{"compound": "wurtzite ZnO", "space_group": "P63mc", "method": "r2SCANh", "volume [Å³ per atom]": 12, "measured": "volume 11.90 Å³/atom (298 K, diffraction)"}